formula  space group  system  functional  result  lab value
Li$_{2}$Ti$_{3}$Pd$_{2}$AuIn$_{3}$  I4mm  -  HSEsol  theoretical density 8.17 g/cm^3; formation energy with respect to competing phases 76 meV atom⁻¹  -
Ba$_{4}$InO(010) slab  Cmcm  -  r²SCAN+rVV10  WF 2.30 eV  -
Sc$_{3}$ZnC  Pm$\bar{3}$m  -  r²SCAN  V/N 18.2 A^3/atom  -
L12 PtCu$_{3}$(110) slab  -  -  r²SCAN  surface formation energy 1.88 J/m^2  -
cubic indium oxide  -  -  r²SCANh  calculated VBM–CBM gap 2.49 eV  band gap = 2.8 eV (cubic)
MgV2B6  R-3m  -  r²SCAN  net spin moment 0.00 μB per atom  -
Li$_{3}$Ba$_{2}$AgTe$_{4}$  Pmc2$_{1}$  -  evGW0 from r²SCAN  smallest direct gap from eigenvalue self-consistent GW0 3.05 eV  -
Ni3(BO3)2  P6/m  no spin  r²SCAN+U  theoretical density 2.82 g/cm^3  -
delafossite copper gallium oxide  -  -  DD-r²SCANH with spin-orbit coupling  offset of the lowest direct gap above the band gap computed with DD-r²SCANH 1.30 eV  -
Ba4PdSb2  I-42d  (100) surface  r²SCAN+rVV10  valence band maximum below the vacuum level 3.09 eV  -
Bi$_{3}$Sb$_{4}$  R$\bar{3}$m  start: r²SCAN  G0W0@r²SCAN  excited-electron lifetime at 2 eV from one-shot GW 12.4 fs; electron IMFP at 2 eV (G0W0) 21.0 nm; inelastic lifetime τ of 2 eV holes in the G0W0 approximation 6.5 fs; inelastic scattering length of holes at 2 eV in the G0W0 approximation 6.6 nm; electron IMFP at 5 eV (G0W0) 2.8 nm  -
SiSe  P63mc  -  HSE06  V/N 33.0 A^3/atom  -
B$_{2}$AsP  I$\bar{4}$2d  -  G0W0@r²SCAN (with r²SCAN's spin-orbit coupling added)  minimum vertical band gap from one-shot GW with spin-orbit coupling 2.20 eV; calculated energy difference between the lowest direct and fundamental quasiparticle gaps (G₀W₀ including spin–orbit coupling) 0.20 eV  -
In4GeAs3  I-42m  -  r²SCAN+rVV10  shear modulus of elasticity 16 GPa; Young's modulus 45 GPa  -
Ba$_{2}$GeS$_{4}$  Pnma  -  r²SCAN  V/N 27.5 A^3/atom  volume = 26.92 Å³/atom (diffraction)
CdAu$_{2}$SnS$_{4}$  Pmma  -  r²SCAN  ΔH$_{f}$ -0.39 eV atom⁻¹  -